{"formula": "Ti2GaP", "sg": "R-3m", "xc": "r2SCAN+SOC", "cell volume per atom [Å³/atom]": 16.4}
{"formula": "SnSi4GeC4", "sg": "Cm", "xc": "PET-MAD-S 1.6 (machine-learned potential)", "cell volume per atom [Å³/atom]": 13.0}
{"formula": "monoclinic Sc6As3TeSe2", "sg": "#12", "xc": "HSE03", "calculated band gap [eV]": 0.00}
{"formula": "trigonal InGa5As3Sb3", "sg": "#156", "case": "(0001) biaxial strain, ε = +2.4%", "xc": "PET-MAD-S 1.6 (machine-learned potential)", "remark": "without LO-TO splitting", "highest Γ-point phonon frequency [cm-1]": 256}
{"formula": "tetragonal ordered Mg0.2Zn0.8S", "sg": "#82", "xc": "PBEsol", "formation energy [eV atom⁻¹]": -0.94}
{"formula": "orthorhombic ordered Mg0.5Zn0.5O", "sg": "#65", "case": "(001) biaxial strain, ε = +1.5%", "xc": "PET-OMAD-S (machine-learned potential)", "direction-averaged lattice contribution to the thermal conductivity at 300 K [W/m-K]": 26.00, "lattice thermal conductivity (κxx + κyy + κzz)/3 at 300 K with one isotope per element [W/m-K]": 27.46}
{"formula": "tetragonal Na2ZnOTe", "sg": "#123", "xc": "HSE06", "calculated band gap [eV]": 0.00}
{"formula": "rhombohedral PbHfO3", "sg": "#160", "xc": "r²SCAN", "calculated band gap [eV]": 3.49, "expt.": "PbHfO3 (perovskite, Pbam): band gap = 3.4 eV (optical measurement)"}